formula & symmetry & system & functional & volume [Å³ per atom] & lab value \\
\hline
CS$_{2}$ (carbon disulfide) & R$\bar{3}$c & under an applied pressure of 8 GPa & HSE06+D3(BJ) & 17.5 & - \\
FrRb$_{2}$Ag$_{3}$Bi$_{2}$ & R$\bar{3}$m & - & r2SCAN meta-GGA & 36.6 & - \\
Hf$_{4}$SnPbAs$_{6}$ & I$\bar{4}$2m & - & PET-OMat-S (machine-learned potential) & 20.8 & - \\
ordered Sr$_{0.5}$Ca$_{1.5}$Pb$_{3}$Ga & R3m & - & HSE06 hybrid DFT & 30.2 & - \\
BaSrCu2Ga2 & P-3m1 & - & DFT (PBEsol) & 24.3 & - \\
Zr$_{3}$Au$_{6}$Fe$_{2}$Co & C2/m & - & BEEF-vdW & 17.0 & - \\
ordered CdTe$_{0.5}$Se$_{0.5}$ & P$\bar{4}$m2 & - & r2SCAN meta-GGA & 32.0 & - \\
Ga5N4P & R3m & - & PET-MAD-S 1.6 (machine-learned potential) & 12.8 & - \\
YNi3Cu2 & P6/mmm & +0.75% biaxial strain in the (0001) plane & vdW-DF3-opt2 & 13.8 & - \\
Ba$_{4}$CuZn & P4/mmm & - & r2SCAN meta-GGA & 42.2 & - \\
ordered Rb$_{0.5}$Na$_{0.5}$CdP & P4mm & - & r2SCAN meta-GGA & 26.2 & - \\
2H-tungsten diselenide & - & under an applied pressure of 3 GPa & r²SCAN+D3(BJ) & 19.5 & WSe2 (P63/mmc) at ambient pressure: volume 20.26 Å³/atom (diffraction) \\